Calculated properties

## BaGaBO3F2 (space group P63/m)
DFT-HSE06 results
theoretical band gap: 7.21 eV

## InAl2P2Bi (space group P3m1)
DFT-HSE06 results
theoretical band gap: 0.00 eV

## Al2TeSeAt2 (space group P-1)
TASK results
theoretical band gap: 2.48 eV

## ThCd2S4 (space group Cmmm), in the unit cell of Ca2ThS4
DFT-PBEsol results
remark: doubtful: the gap is so narrow that the bands may be crossed or inverted
theoretical band gap: 0.12 eV

## WC-type RuB, +3.6% (11-20) biaxial strain
GW (G0W0@PBE) results
theoretical band gap: 0.00 eV

## FeB2 (space group Pmmn), in the unit cell of RuB2
DFT (LDA) results
theoretical band gap: 0.00 eV

## PdScP (space group F-43m), in the unit cell of ScPdAs
MS2 results
theoretical band gap: 0.60 eV

## ZnWO4 (space group P2/c), -2.4% uniaxial strain along [001]
GW (G0W0@HSE06) results
theoretical band gap: 4.89 eV

## Sr2Ge4Sb3As (space group Cm)
DFT-PBEsol results
remark: doubtful: the gap is so narrow that the bands may be crossed or inverted
theoretical band gap: 0.11 eV

## MgBa3N2O (space group P4/mmm)
DFT-HSE06 results
theoretical band gap: 0.85 eV

## Rh4VMg3 (space group P4/mmm)
HISS results
theoretical band gap: 0.00 eV

## Al2Y6O (space group Fm-3m)
SCAN+rVV10 results
theoretical band gap: 0.00 eV

## MgGeO3 ilmenite, uniaxial [0001] strain of +1%
ωB97X results
theoretical band gap: 11.07 eV
experiment: unstrained MgGeO3 (Pbca): optical gap = 5.68 eV (polycrystal, 295 K, diffuse reflectance)

## epsilon-MoO3
HISS+SOC results
theoretical band gap: 3.91 eV
experiment: MoO3 (α, orthorhombic): band gap = 3.0 eV (bulk, approximate value)

## AsSCl (space group P21/m)
PBEsol+D3 results
theoretical band gap: 1.19 eV

## Ge3C (space group P3m1), -2.4% (10-10) biaxial strain
r2SCAN+rVV10 results
theoretical band gap: 0.00 eV